Computed values

Ho3N2Se [P-3m1] by r2SCAN meta-GGA → volumetric mass density 9.83 g cm⁻³, energy above the convex hull of competing phases 20 meV per atom, DOS at the Fermi level 0.17 per eV per atom
Sr3SnN3 [R-3] by G0W0 from r2SCAN (with r2SCAN's spin-orbit coupling added) → minimum vertical band gap from one-shot GW with spin-orbit coupling 1.61 eV, calculated G₀W₀+SOC gap difference Eg(direct) − Eg(fundamental) 0.41 eV
Li8Cd3 [R-3m] by r2SCAN meta-GGA → electrical resistivity of a square nanowire 8 nm wide at 300 K (r2SCAN, with any SOC correction) 31.8 micro-ohm cm, r2SCAN Drude scattering time τ of electrons at 300 K, including any SOC correction 6.7 fs, ρph(77 K) from Ziman's formula (r2SCAN, with any SOC correction) 3.62 micro-ohm cm, Drude plasma energy at the r2SCAN level, with any correction for the spin-orbit interaction 6.04 eV, relative increase in electron-phonon resistivity with temperature at 300 K in r²SCAN (spin-orbit correction included, if any) 0.362 % per K, resistivity anisotropy ρ_max/ρ_min 1.06
Sb4SiSe4 [P-3m1] by Meep, on r2SCAN+D4 → wire-grid polarisation extinction ratio for 193 nm light 7.5 dB, transmission of the wire grid at 193 nm 22 %
AuCu3-type YIn3 [Pm-3m], (111) surface by r2SCAN meta-GGA → E_surf 0.68 J/m²
Co3Pt7 [C2/m] by r2SCAN meta-GGA → total magnetic moment per atom 0.88 μB/atom
cubic CdF2 by r2SCAN meta-GGA → a-axis lattice thermal conductivity at 300 K (r2SCAN, phonon BTE) 4.46 W/mK, lattice thermal conductivity along the b axis at 300 K (BTE, r2SCAN) 4.46 W/mK, lattice contribution to the c-axis thermal conductivity at 300 K from Boltzmann transport theory at the r2SCAN level 4.46 W/mK, mean free path above which phonons carry half of the heat at 300 K (Boltzmann transport, r²SCAN) 3.4 nm, lattice contribution to the thermal conductivity at 300 K (directional average, single isotope per element, r2SCAN + BTE) 4.47 W/mK, 4ph scattering rate Γ_4ph normalised by the total rate for heat-carrying modes at 300 K (BTE with r2SCAN force constants) 9.0 %; vs expt.: thermal conductivity 4.4 W/(m K) (300 K, steady-state longitudinal heat flow)
Ta2Co3Si [P6_3/mmc], (10-10) facet by r2SCAN meta-GGA → E_surf 2.83 J/m²
Sc2ZrN3 [C2/m] by r2SCAN meta-GGA → total magnetic moment per atom 0.00 μB/atom
MgVO3 [Cmcm] by r2SCAN+U → −ΔE_rxn with H2O(s) 0.30 eV per molecule
Zn5OS4 [I-4m2], temperature: 300, mass of: Zn, mass: 112.4 by Boltzmann equation in r2SCAN, with Zn's mass set to 112.4 → directionally averaged κL at 300 K from the r2SCAN phonon BTE with one element's mass altered 12.93 W/mK, r2SCAN Boltzmann-transport lattice thermal conductivity κl along the best-conducting direction at 300 K after mass substitution on one element 13.84 W/mK, minimum over directions of the lattice thermal conductivity κl at 300 K from r2SCAN Boltzmann transport with mass substitution on one element 11.12 W/mK, lattice thermal conductivity anisotropy κ_max/κ_min at 300 K with one element's mass changed (BTE, r2SCAN) 1.24, isotopically pure average lattice thermal conductivity at 300 K (r2SCAN, BTE, one element's mass changed) 13.62 W/mK, r²SCAN BTE mode-averaged phonon linewidth normalized by frequency at 300 K with mass substitution on one element 1.50 %
YMn2O6 [P-31m] by r2SCAN meta-GGA → volumetric mass density 4.87 g cm⁻³, energy above the convex hull of competing phases 59 meV per atom, cohesive energy per atom 5.48 eV/atom, DOS at the Fermi level 0.64 per eV per atom
ordered ZnTe0.25S0.75 [R3m] by HSE06 hybrid DFT → κph(300 K) along a from HSE06 Boltzmann transport calculations 11.76 W/mK, HSE06-BTE κl ∥ b at 300 K 11.76 W/mK, BTE-predicted c-direction phonon thermal conductivity κph at 300 K in HSE06 8.29 W/mK, phonon mean free path at 50% cumulative lattice thermal conductivity at 300 K (BTE, HSE06) 160.0 nm, mean phonon thermal conductivity κph at 300 K for isotopically pure material (Boltzmann transport, HSE06) 11.03 W/mK, relative weight of four-phonon processes in the scattering of heat-conducting phonons at 300 K with the HSE06 hybrid functional 14.4 %
zincospiroffite (Zn2Te3O8) by Boltzmann equation in r2SCAN → fraction of the phonon thermal conductivity carried by interband tunneling at 300 K (r2SCAN BTE) 24.45 %, lattice thermal conductivity anisotropy ratio κ_max/κ_min at 300 K (BTE, r2SCAN) 1.50, r2SCAN phonon thermal conductivity κph in the direction of poorest heat conduction at 300 K 1.51 W/mK, mean relative phonon linewidth at 300 K (BTE, r2SCAN) 3.68 %, lattice thermal conductivity (κxx + κyy + κzz)/3 at 300 K (r2SCAN, BTE) 1.81 W/mK
Zn3MoN4 [Pmn2_1] by r2SCAN meta-GGA → largest principal value of the r2SCAN BTE lattice thermal conductivity tensor at 300 K 35.15 W/mK
ordered GaTe0.25Se0.75 [P6_3mc] by AMSET (on r2SCAN's bands) → electron mobility in the photodiode 601.6 cm²/(V s), photodiode hole mobility μh 235.5 cm²/(V s)
Y4SiS3 [I4/mmm] by r2SCAN meta-GGA → atomic volume 22.2 Å³/atom
V4W3Al [Pmmm] by GGA-PBEsol → formation enthalpy -0.11 eV/atom
BaSbSe2F [P-1] by derived from AMSET without the carriers' screening of phonons (r2SCAN's bands fitted to HSE06's, with spin-orbit coupling), and from the phonons' Boltzmann equation (r2SCAN+rVV10) → p-type zT_max at 600 K with κ_lat extrapolated from 300 K 0.245
La2InTe [R-3m] by r2SCAN, quasi-harmonic to first order → average linear CTE at 300 K (r2SCAN) 10.7 ppm/K, mean αL (r²SCAN, 300–1000 K) 11.1 ppm/K, r2SCAN Grüneisen parameter γ at 300 K 1.31, isochoric temperature derivative of pressure at 300 K from r2SCAN 1.54 MPa/K
ordered AlSb0.5As0.5 [P-4m2], (110) facet by r2SCAN meta-GGA → E_surf 0.92 J/m²
Cs2Li2TiO4 [P-1] by r2SCAN, quasi-harmonic to first order → average linear CTE at 300 K (r2SCAN) 21.3 ppm/K, r2SCAN Grüneisen parameter γ at 300 K 1.15, isochoric temperature derivative of pressure at 300 K from r2SCAN 2.21 MPa/K
Ag4CdGe2S7 [Cc] by r2SCAN+rVV10 → atomic volume 22.2 Å³/atom; vs expt.: volume 22.37 Å³/atom (diffraction)
RbTaS5 [P21/c] by r2SCANh → total magnetic moment per atom 0.00 μB/atom
Hf6N5 [C2/m], (10-1) facet by GGA-PBEsol → E_vac − EF 2.82 eV
Bi2NiO6 [P42/mnm] by r2SCAN+U → thermal-conductivity-weighted median phonon mean free path Λ50 at 300 K (Boltzmann transport, r2SCAN with Hubbard U) 52.5 nm, four-phonon contribution to the total scattering rate of heat-carrying phonons at 300 K (BTE, r2SCAN+U) 7.0 %
Cu4Al [P2_13] by r2SCAN meta-GGA → total magnetic moment per atom 0.00 μB/atom
AgGaTeSe [I2_12_12_1], (102) facet by r2SCAN meta-GGA → E_surf 0.32 J/m²
ordered Sr0.75Ca0.25O [Cmmm] by HSE06 hybrid DFT → calculated minimum direct band gap 4.84 eV
Y2Te4O11 [C2/c] by r2SCANh → atomic volume 14.5 Å³/atom
Al2GeTe [I-42d] by HSE06 with independent particles → electronic dielectric constant ε∞ (HSE06, IPA) 9.27, linear absorption coefficient at a wavelength of 248 nm from HSE06 hybrid-functional bands 140.14 per μm
spinel MgCr2S4, start: r²SCAN by DFT (r2SCAN) → Eg (r2SCAN starting point of G0W0) 1.71 eV